When WRuGeSi3 in P4mm is calculated with SevenNet-l3i5 (machine-learned potential), the C44 is 71.19 GPa.
When Mn2ZrPbO6 in R3 is calculated with MACE-MPA-0 (machine-learned potential), the C44 is 34.00 GPa, the ν_VRH is 0.333, the longitudinal sound speed in the polycrystalline material is 5.210 km/s, the transverse wave speed cT in a polycrystalline solid is 2.607 km/s and the Debye temperature from elastic constants is 372.3 K.
We ran GFN1-xTB (tight binding) on ordered In0.4Ga0.6P in R3m and found that its C44 is 28.85 GPa.
We ran PET-OMat-S (machine-learned potential) on ZrMoN2 in P-6m2 and found that its C44 is 83.93 GPa, its ν_VRH is 0.339, its longitudinal sound speed in the polycrystalline material is 7.011 km/s, its transverse wave speed cT in a polycrystalline solid is 3.457 km/s and its Debye temperature from elastic constants is 493.1 K.
When antifluorite Li2Se is calculated with PBE+D4, the C44 is 30.20 GPa, the ν_VRH is 0.194, the longitudinal sound speed in the polycrystalline material is 5.028 km/s, the transverse wave speed cT in a polycrystalline solid is 3.099 km/s and the Debye temperature from elastic constants is 392.3 K.
When wurtzite InN in P63mc is calculated with GGA-PBE (remark: doubtful), the C44 is 45.51 GPa, the ν_VRH is 0.314, the Vickers hardness (empirical model) is 7.788 GPa, the longitudinal sound speed in the polycrystalline material is 5.346 km/s, the transverse wave speed cT in a polycrystalline solid is 2.786 km/s and the Debye temperature from elastic constants is 367.6 K. Experimentally, it has a Vickers hardness of 11.2 GPa and a Debye temperature of 660 K (wurtzite, calorimetric, calorimetry). Experimentally, InN (P63mc) has a C44 of 55 GPa (film, grazing-incidence inelastic x-ray scattering).
When TiSiO4 in P-421m is calculated with rigid-ion Morse (force field), the C44 is 127.5 GPa, the ν_VRH is 0.274, the longitudinal sound speed in the polycrystalline material is 10.35 km/s, the transverse wave speed cT in a polycrystalline solid is 5.775 km/s and the Debye temperature from elastic constants is 907.5 K.
When Ce4MnFe3Si4 in P-4m2 is calculated with PET-OMat-S (machine-learned potential), the C44 is 7.20 GPa and the ν_VRH is 0.344.
When Sc2InGaO6 in R3 is calculated with MACE-MPA-0 (machine-learned potential), the C44 is 69.25 GPa, the ν_VRH is 0.312, the longitudinal sound speed in the polycrystalline material is 7.087 km/s, the transverse wave speed cT in a polycrystalline solid is 3.702 km/s and the Debye temperature from elastic constants is 541.9 K.
We ran SevenNet-0 (machine-learned potential) on PdNiGeSi in P4mm and found that its C44 is 17.28 GPa and its ν_VRH is 0.440.
We ran MACE-MPA-0 (machine-learned potential) on ZrVN2 in P4/mmm and found that its C44 is 81.99 GPa, its ν_VRH is 0.309, its longitudinal sound speed in the polycrystalline material is 7.448 km/s, its transverse wave speed cT in a polycrystalline solid is 3.916 km/s and its Debye temperature from elastic constants is 590.6 K.
When Sn2PbSeTe2 in P-3m1 is calculated with PET-OMAD-S (machine-learned potential), the C44 is 43.30 GPa.
We ran r²SCAN on ZrPtGe in F-43m and found that its C44 is 79.91 GPa, its ν_VRH is 0.316, its longitudinal sound speed in the polycrystalline material is 4.930 km/s, its transverse wave speed cT in a polycrystalline solid is 2.557 km/s and its Debye temperature from elastic constants is 316.1 K.
We ran PET-OMat-S (machine-learned potential) on La5Sn3 in P63/mcm and found that its C44 is 23.39 GPa, its ν_VRH is 0.273, its longitudinal sound speed in the polycrystalline material is 3.371 km/s, its transverse wave speed cT in a polycrystalline solid is 1.884 km/s and its Debye temperature from elastic constants is 192.1 K.
We ran MACE-MPA-0 (machine-learned potential) on ordered PtIn1.5Ga0.5 in P-4m2 and found that its C44 is 22.91 GPa, its ν_VRH is 0.379, its longitudinal sound speed in the polycrystalline material is 3.325 km/s, its transverse wave speed cT in a polycrystalline solid is 1.467 km/s and its Debye temperature from elastic constants is 176.9 K.
We ran revPBE on BaBeTe2 in R-3m (remark: doubtful: the cell is unstable against strain in DFT) and found that its C44 is 36.23 GPa.
When cubic perovskite BaRuO3 in Pm-3m is calculated with GGA-PBE, the C44 is 83.36 GPa, the maximum local spin moment is 1.159 μB, the ν_VRH is 0.267, the longitudinal sound speed in the polycrystalline material is 5.982 km/s, the transverse wave speed cT in a polycrystalline solid is 3.375 km/s and the Debye temperature from elastic constants is 472.6 K.
We ran MACE-MPA-0+D3(BJ) (machine-learned potential) on K3TaSb2O9 in P-3m1 and found that its C44 is 123.0 GPa.
We ran GGA-PBEsol on BaSrTa2O6 in P4/mmm and found that its C44 is 64.49 GPa, its ν_VRH is 0.298, its longitudinal sound speed in the polycrystalline material is 6.114 km/s, its transverse wave speed cT in a polycrystalline solid is 3.282 km/s and its Debye temperature from elastic constants is 461.4 K.
When Hf2ZrC2N in I4mm is calculated with PET-MAD-S 1.6 (machine-learned potential), the C44 is 143.7 GPa, the ν_VRH is 0.192, the longitudinal sound speed in the polycrystalline material is 6.321 km/s, the transverse wave speed cT in a polycrystalline solid is 3.903 km/s and the Debye temperature from elastic constants is 553.6 K.
When La2ScO2 in I4/mmm is calculated with SevenNet-l3i5 (machine-learned potential), the C44 is 14.00 GPa, the ν_VRH is 0.277, the longitudinal sound speed in the polycrystalline material is 3.694 km/s, the transverse wave speed cT in a polycrystalline solid is 2.051 km/s and the Debye temperature from elastic constants is 224.7 K.
When Li2BiVO6 in P4/m is calculated with MACE-MPA-0 (machine-learned potential), the C44 is 43.36 GPa, the ν_VRH is 0.288, the longitudinal sound speed in the polycrystalline material is 6.101 km/s, the transverse wave speed cT in a polycrystalline solid is 3.329 km/s and the Debye temperature from elastic constants is 486.7 K.
When VZr2CN2 in I4mm is calculated with MACE-MPA-0 (machine-learned potential), the C44 is 107.5 GPa, the ν_VRH is 0.260, the longitudinal sound speed in the polycrystalline material is 7.954 km/s, the transverse wave speed cT in a polycrystalline solid is 4.533 km/s and the Debye temperature from elastic constants is 662.0 K.
When wurtzite InAs is calculated with PET-OMat-S+D3(BJ) (machine-learned potential), the C44 is 20.99 GPa, the ν_VRH is 0.298, the Vickers hardness (empirical model) is 3.718 GPa, the longitudinal sound speed in the polycrystalline material is 3.941 km/s, the transverse wave speed cT in a polycrystalline solid is 2.115 km/s and the Debye temperature from elastic constants is 229.9 K. Experimentally, InAs (F-43m) has a Poisson's ratio of 0.3, a Knoop hardness of 381 kgf/mm² (300 K), a longitudinal speed of sound of 4.28 km/s and a transverse speed of sound of 2.35 km/s. Experimentally, InAs (sphalerite, F-43m) has a Debye temperature of 249 K.
When Pt6GaAs in P4/mmm is calculated with PET-OMAD-S (machine-learned potential), the C44 is 55.75 GPa, the ν_VRH is 0.391, the longitudinal sound speed in the polycrystalline material is 3.967 km/s, the transverse wave speed cT in a polycrystalline solid is 1.676 km/s and the Debye temperature from elastic constants is 228.7 K.
We ran SevenNet-0 (machine-learned potential) on Sr2SnNbO6 in P4/mmm and found that its C44 is 52.73 GPa, its ν_VRH is 0.286, its longitudinal sound speed in the polycrystalline material is 6.375 km/s, its transverse wave speed cT in a polycrystalline solid is 3.487 km/s and its Debye temperature from elastic constants is 480.8 K.
When CsAg3O2 in P-3m1 is calculated with GGA-PBE, the C44 is 1.31 GPa.
When ordered HgS0.8Se0.2 in R3m is calculated with Stillinger-Weber (force field), the C44 is 20.71 GPa, the ν_VRH is 0.341, the longitudinal sound speed in the polycrystalline material is 3.492 km/s, the transverse wave speed cT in a polycrystalline solid is 1.714 km/s and the Debye temperature from elastic constants is 194.2 K.
We ran GFN1-xTB (tight binding) on hexagonal-diamond Ge in P63/mmc and found that its C44 is 27.39 GPa.
When SrTiO2 in R3m is calculated with MACE-MPA-0 (machine-learned potential), the C44 is 32.70 GPa, the ν_VRH is 0.334, the longitudinal sound speed in the polycrystalline material is 5.378 km/s, the transverse wave speed cT in a polycrystalline solid is 2.683 km/s and the Debye temperature from elastic constants is 350.2 K.
We ran CHGNet 0.3.0 (machine-learned potential) on LaCuMo2O6 in P4/mmm (remark: doubtful: the cell is unstable against strain in DFT) and found that its C44 is 7.83 GPa, its ν_VRH is 0.453, its longitudinal sound speed in the polycrystalline material is 5.358 km/s, its transverse wave speed cT in a polycrystalline solid is 1.568 km/s and its Debye temperature from elastic constants is 226.0 K.
When HfVN2 in P-6m2 is calculated with PET-OMat-S (machine-learned potential), the C44 is 162.0 GPa, the ν_VRH is 0.219, the longitudinal sound speed in the polycrystalline material is 7.251 km/s, the transverse wave speed cT in a polycrystalline solid is 4.351 km/s and the Debye temperature from elastic constants is 661.0 K.